Computed values

| Compound | Symmetry | System | experiment | Functional | Theoretical smallest valence-to-conduction band gap at the same k-point [eV] |
|---|---|---|---|---|---|
| MoS2Se2W | Pm | +4.5% axial strain in the [100] direction | MoS2Se2W (alloy, P63/mmc): optical gap 1.74 eV (nanostructure, UV-Vis absorbance) | LDA | 1.457 |
| Mo3S4Se4W | P3m1 | -1% biaxial strain parallel to (0001) | - | r²SCAN+D3(BJ) | 1.136 |